[r2SCAN+rVV10] cesium niobium nitride (CsNbN2) [Fd-3m, cubic], (111) slab: ionization potential = 2.77 eV
[r2SCAN+rVV10] Na3BN2 [P21/c, monoclinic]: elongation of the equilibrium shape = 1.1, flatness of the equilibrium shape = 1.096, share of the equilibrium shape on its main form of face = 30 %, mean surface energy of the equilibrium shape = 0.69 J/m², formation energy of a 5 nm particle = -0.593 eV per atom, sphericity of the equilibrium shape = 0.93
[r2SCAN] nickel iridium germanide (Ni3IrGe4) [Pm, monoclinic]: energy of formation = -0.29 eV per atom
[r2SCAN] orthorhombic zinc germanium nitride: volume = 11.3 Å³ per atom [measured: volume 11.40 Å³/atom (diffraction)]
[r2SCAN+rVV10] V7PtCu16Cs8Se32(1-11) [P1, triclinic]: surface energy = 0.22 J/m²
[HSE06] calcium aluminum silicide (CaAl2Si2) [P-3m1, trigonal]: calculated band gap = 0.00 eV [measured: band gap 0 eV (CaAl2Si2 type, a metal, no gap)]
[r2SCAN+rVV10] Ge2Te2S(152) [Cmc21, orthorhombic]: surface energy = 0.36 J/m²
[r2SCAN] sodium hafnium fluoride (Na5Hf2F13) [C2/m, monoclinic]: net moment = 0.00 μB per atom
[PBEsol] intermetallic W3Cr5(120) [Amm2, orthorhombic], spin-unpolarized: surface energy = 3.68 J/m²
[ensemble Monte Carlo (on r2SCAN's valleys corrected by HSE06)] ordered Mg0.75Zn0.25O [Cm, monoclinic], bands: hse06, direction: fastest, kelvin: 300, field: 100, length: 50: maximum drift velocity of electrons = 2.56 10⁷ cm/s, field at which electrons reach 90% of their maximum velocity = 430 kV/cm, drift velocity of electrons at 100 kV/cm = 1.26 10⁷ cm/s, mean energy of electrons at 100 kV/cm = 0.057 eV, mean velocity of electrons over their first 50 nm at 100 kV/cm = 1.18 10⁷ cm/s, electron mobility along the field by Monte Carlo = 330 cm²/(V s)
[r2SCAN] Sc3SbTe2 [R-3m]: mean surface energy of the equilibrium shape = 0.70 J/m², share of the equilibrium shape on its main form of face = 49 %, flatness of the equilibrium shape = 1, elongation of the equilibrium shape = 1.17, sphericity of the equilibrium shape = 0.91, formation energy of a 5 nm particle = -1.148 eV per atom
[r2SCAN+rVV10] cadmium beryllium oxide (CdBeO2) [I-42d, tetragonal]: bulk modulus = 157 GPa
[r2SCAN] RbDy2Ag3Te5 [Cmcm]: energy of formation = -1.04 eV per atom
[r2SCAN+rVV10] thallium barium tin telluride (Tl2BaSnTe4) [I-42m, tetragonal]: density = 6.95 g/cm³, energy above competing phases = 0 meV/atom, cohesive energy = 3.32 eV/atom
[r2SCAN] Hg3BeTe4 [P-43m]: electronic permittivity by r2SCAN = 11.57
[r2SCAN] intermetallic RuPt8Ga7Sn8 [F-43m, cubic]: net moment = 0.04 μB per atom